[HSE06] monoclinic PdIBr [P2_1/c]: calculated direct band gap = 1.61 eV
[HSE06] stannite Cu2CdSnS4 [I-42m]: calculated direct band gap = 1.07 eV, calculated energy gap including spin-orbit interaction = 1.06 eV; vs experimental value: band gap = 1.45 eV, band gap = 1.39 eV (tetragonal)
[HSE06] monoclinic Ba2PbBrCl5 [Cm]: calculated direct band gap = 4.59 eV, calculated energy gap including spin-orbit interaction = 3.76 eV
[HSE06] NbOCl3 [P-421m]: calculated direct band gap = 4.19 eV
[HSE06] trigonal silver iodide (AgI) [P3m1]: calculated direct band gap = 2.63 eV; vs experimental value: AgI (P63mc): band gap = 2.8 eV
[HSE06] tetragonal CuCdAsSe4 [I-4]: calculated direct band gap = 1.16 eV
[HSE06] cubic barium bismuth indium oxide (Ba2BiInO6) [Fm-3m]: calculated direct band gap = 0.69 eV
[HSE06] monoclinic In2TeSe2 [Cm]: calculated direct band gap = 1.11 eV
[HSE06] AgAlI4 [I-4]: calculated direct band gap = 4.11 eV
[HSE06] monoclinic lanthanum bismuth niobium oxide (LaBiNb2O8) [C2]: calculated direct band gap = 4.32 eV
[HSE06] K2PbSnSb2 [P3m1]: calculated direct band gap = 0.68 eV
[r2SCAN+rVV10] monoclinic Zn2(NH2)Cl3 [C2]: calculated direct band gap = 4.21 eV
[HSE06] orthorhombic CsGeBrCl2 [Pna2_1]: calculated direct band gap = 4.05 eV
[HSE06] tetragonal Cd2OF2 [P-4m2]: calculated direct band gap = 1.94 eV
[HSE06] rhombohedral thallium dysprosium copper telluride (Tl2DyCuTe3) [R3m] (remark: 4f levels left out): calculated direct band gap = 1.75 eV
[HSE06] tetragonal copper zinc tin sulfide (Cu2ZnSnS4) [I-4]: calculated direct band gap = 1.31 eV